Experiment gives BF4Tl (Pnma) a volume of 16.17 Å³/atom (diffraction). We ran r2SCAN+rVV10 on BF<sub>4</sub>Tl (space group I4<sub>1</sub>/amd) and found that its volume per atom is 15 Å³ per atom.

We ran DFT (r2SCAN) on PdPtSe<sub>2</sub> (space group Pmmm) and found that its bulk modulus B is 101 GPa.